First-principles data

ScP2 [P21/c]; the RPA on formation and cohesion (on PBEsol's orbitals); formation energy by the RPA: -1.01 eV per atom; cohesive energy by the RPA: 4.47 eV per atom
tetragonal Ta$_3$Mo$_2$N$_2$ [No. 139]; r2SCAN; computed band gap: 0.00 eV
mattagamite (CoTe$_2$); r2SCAN+rVV10; volume: 22.0 Å³/atom; vs experimental value: volume = 21.60 Å³/atom (diffraction)
tetragonal LaCoSi [No. 129]; r2SCAN; volume: 20.2 Å³/atom
monoclinic Al$_2$SiO$_5$ [No. 9]; r2SCAN0; computed band gap: 9.29 eV; vs experimental value: Al2SiO5 (Pnma): band gap = 9.1 eV (single crystal, XPS valence edge plus core-level electron energy loss onset)
rhombohedral CdHfS$_3$ [No. 148]; r2SCAN+rVV10; density: 5.91 g/cm³; energy above competing phases: 37 meV/atom; cohesive energy: 4.81 eV/atom
monoclinic Cu$_2$O(SeO$_4$) [No. 15]; r2SCAN; formation energy: -0.65 eV/atom
tetragonal LiMn$_2$AgAs$_2$ [No. 93], transition: Néel; r2SCAN fit to orders, Monte Carlo; Néel temperature by the fit to orders: 433 K
Ni2Ir3Be [P4/mmm]; r2SCAN; largest atomic moment: 0.51 μB; magnetisation: 0.00 T; size of the spin polarisation at Fermi level: 0.0 %; lead of parallel spins over the best other order: -6 meV per magnetic atom
tetragonal Mn$_4$FeH [No. 139]; r2SCAN; formation energy: 0.03 eV/atom
orthorhombic TaW$_2$ReB$_4$ [No. 25]; r2SCAN; bulk modulus: 347 GPa
pyrite-type SiN$_2$; PBE; density: 4.17 g/cm³; energy above competing phases: 362 meV/atom; cohesive energy: 5.50 eV/atom
GdGaUO6 [#4]; r2SCAN; formation energy: -3.04 eV/atom
monoclinic Na$_4$WO$_5$ [No. 12]; PBE; formation energy: -1.97 eV/atom
MgMnVTe3 [#187]; r2SCAN+rVV10; density: 5.84 g/cm³; energy above competing phases: 20 meV/atom; cohesive energy: 3.67 eV/atom
orthorhombic Sc$_2$Pt$_3$Si$_2$ [No. 55]; PBE; net magnetic moment: 0.00 μB/atom
cubic Gd$_3$ZrSbAs$_3$ [No. 221]; r2SCAN; largest atomic moment: 7.04 μB; magnetisation: 0.00 T; size of the spin polarisation at Fermi level: 0.0 %; lead of parallel spins over the best other order: -10 meV per magnetic atom
TlAuI2 [I4/mcm]; r2SCAN+rVV10; computed band gap: 1.56 eV
Bi2MnGaO6 [P1]; r2SCAN+U+rVV10; largest atomic moment: 3.32 μB; magnetisation: 0.38 T; lead of parallel spins over the best other order: 3 meV per magnetic atom
monoclinic NiTaO$_4$ [No. 13]; r2SCAN+U; largest atomic moment: 1.07 μB; magnetisation: 0.19 T; lead of parallel spins over the best other order: 2 meV per magnetic atom
orthorhombic CrMnB [No. 70]; PBE; formation energy: -0.39 eV/atom
cubic Li$_6$FeCl$_8$ [No. 225]; r2SCAN; formation energy: -1.88 eV/atom
CsCoCl4 [C2/c]; r2SCAN+U (remark: the magnetic order is undecided); net magnetic moment: 0.33 μB/atom
tetragonal GdCoGa$_5$ [No. 123]; r2SCAN; shear modulus: 61.9 GPa; Young's modulus: 153 GPa